As1 Sb3 Y4 in No. 65, Si-for-As substitution, on 1 of 4 sublattice sites by DFT-PBEsol → density of states within about 0.4 eV of the Fermi energy 0.223 states/eV per atom
Te(0001) surface in No. 152, 4.0 Å slab by DFT-r2SCAN (remark: doubtful) → vacuum work function 4.34 eV; vs observed: Te (P3121): work function = 5 eV (photoelectric)
intermetallic FeNi6(10-11) surface in No. 148, 12.3 Å slab by HISS → density of states within about 0.2 eV of the Fermi energy 0.208 states/eV per atom, spin polarization ratio near the Fermi energy -9.07 %, max. atomic spin moment m_s 3.316 μB
Cu2AgAsS4 in C2 by HSEsol → theoretical energy band gap 0.85 eV
VIr5 in Cmmm by DFT-PBEsol → density of states within about 0.2 eV of the Fermi energy 0.635 states/eV per atom, Hill-averaged shear modulus G_H 231.3 GPa, polycrystalline Young's modulus (Hill) 572.5 GPa, ν_VRH 0.237, longitudinal acoustic velocity (polycrystalline average) 5.750 km s⁻¹, polycrystalline shear wave velocity 3.374 km s⁻¹
Sc4TiN4 (scandium titanium nitride) in No. 87, (100)-oriented surface, 3.5 Å slab by DFT-HSE06 → vacuum work function 2.27 eV
intermetallic Cr2Rh in No. 227, Mn-for-Cr substitution, on 1 of 16 sublattice sites by PBEsol+DMFT → largest long-lived d-shell local moment in the paramagnetic state 0.643 μB, max. d-shell μ_inst 2.081 μB
BaSi2 in P6/mmm by DFT-PBEsol → theoretical energy band gap 0.00 eV; vs observed: BaSi2 (phase not stated): band gap = 1.3 eV (approximate value)
Se1 Te2 in No. 160, 2D sheet, layer count 1 by rVV10 → hole effective mass (harmonic mean over directions) 0.798 mₑ
Ba2 O15 Rh8 S1 in No. 160 by DFT-HSE06 → theoretical widest gap in the density of states around E_F 1.998 eV, theoretical HOMO-LUMO energy gap ΔE_HL 0.121 eV
intermetallic Zr3PtPd2Al3 in No. 189 by HISS → theoretical energy band gap 0.00 eV
intermetallic TiRhCu in No. 107 by PET-OMat-S (machine-learned potential) → formation energy from the elements -0.47 eV per atom
intermetallic Pd3Ga in No. 194 by DFT-PBEsol → single-crystal elastic constant C33 286.9 GPa, single-crystal elastic constant C44 3.20 GPa, ν_VRH 0.463
AgAlS2 in P3m1, Na substituting for Ag, 25% Na by DFT (LDA) → theoretical widest gap in the density of states around E_F 1.853 eV, theoretical HOMO-LUMO energy gap ΔE_HL 1.853 eV; vs observed: AgAlS2 (I-42d): band gap = 3.19 eV (the energy of the direct band-edge exciton, at 300 K, by thermoreflectance spectroscopy, on a single crystal)
MnCo2Ge (manganese cobalt germanide) in No. 225, Sb-for-Ge substitution, on 1 of 8 sublattice sites by DFT-r2SCAN → density of states within about 0.4 eV of the Fermi energy 0.358 states/eV per atom, spin polarization ratio near the Fermi energy 58.09 %, net spin magnetisation per cell 41.1 μB, max. atomic spin moment m_s 3.328 μB
As1 Te1 U1(100) surface in No. 129, 6.1 Å slab by PET-OMat-S (machine-learned potential) → surface energy per unit area 0.91 J/m^2